formula  space group  case  functional  result  measured
Cd3SnSe4  I-42m  +2% uniaxial strain along [100]  HSE06  theoretical smallest valence-to-conduction band gap at the same k-point 2.146 eV; ΔE vs. the undeformed cell 0.758 meV atom⁻¹; axial stress under uniaxial loading (tensile positive) 0.404 GPa  -
monocalcium aluminate  No. 182  -  MS2  cell volume per atom 13 Å³/atom  CaAl2O4 (P21/c): volume 12.76 Å³/atom (diffraction)